r²SCAN run on Ti3N in Cmmm finished: energy of formation = -1.09 eV/atom
HSE run on orthorhombic Pd2PtZr in No. 63 finished: calculated band gap = 0.00 eV
PET-OMat-S (machine-learned potential) run on MoW3O12 in P1 finished: bulk modulus = 41 GPa
GGA-PBEsol run on cubic NiRhScY in No. 216 finished: elastic Debye temperature = 296.0 K
r2SCAN+SOC run on orthorhombic Pb2Cs2I3Cl2Br in No. 38 finished: hole mass (harmonic mean over directions) = 0.187 m_e
PBEsol+DMFT run on MnP-type nickel monosilicide in No. 62, +1% isotropic strain within the (100) plane finished: largest lasting moment of a d shell in the paramagnet = 0.003 μB, largest instantaneous moment of a d shell = 0.975 μB, mass enhancement of the quasiparticles = 1.110
SevenNet-l3i5 (machine-learned potential) run on triclinic Zn4MgS4Te in No. 1 finished: shear modulus (Hill average) = 22.94 GPa, Young's modulus (Hill average) = 61.03 GPa, highest zone-centre vibration of the computed cell = 335.4 cm⁻¹, energy of mixing from Zn5S4Te and Mg5S4Te in the I-4 structure = 6.061 meV/atom, Poisson's ratio (Hill average) = 0.330, longitudinal speed of sound in a polycrystal = 4.761 km/s
AM05 run on orthorhombic WVCN in No. 38 finished: density of states within about 0.2 eV of the Fermi level = 0.148 states/eV per atom
DFT-LDA run on tetragonal sodium zinc arsenate in No. 82 finished: volume = 14.3 Å³/atom
r²SCAN run on orthorhombic GeSi7 in No. 25, +1% strain applied along the [001] axis finished: lattice constant a = 3.858 Å, lattice constant b = 7.714 Å, lattice constant c = 5.511 Å, density = 2.726 g/cm³, mean distance to the nearest neighbour = 2.362 Å, shortest distance from Si to its first shell of neighbours = 2.355 Å
GGA-PBEsol run on orthorhombic Zn6SeSTe4 in No. 23 finished: bulk modulus = 62 GPa
mBEEF run on tetragonal PtFeSi2 in No. 123 finished: volume = 12.3 Å³/atom
TASK run on orthorhombic Al2B3N4As in No. 44, lattice fixed to that of Al2B3N4P finished: calculated band gap = 0.87 eV
r²SCAN run on Ba2MgF6 in I4/mmm, +0.75% biaxial strain in the (001) plane finished: lowest optical phonon at the zone centre (negative if imaginary) = 80.02 cm⁻¹, mean electronic relative permittivity = 2.395, long-wavelength refractive index (mean over directions) = 1.548, birefringence (extraordinary less ordinary index) = -0.012
GGA-PBEsol run on GaSb in R-3m finished: energy of formation = -0.05 eV/atom; vs experiment: GaSb (F-43m): formation enthalpy = -41.9 kJ/mol
PET-MAD-S 1.6 (machine-learned potential) run on tetragonal PdNb2Ti3 in No. 123 finished: lowest optical phonon at the zone centre (negative if imaginary) = 92.50 cm⁻¹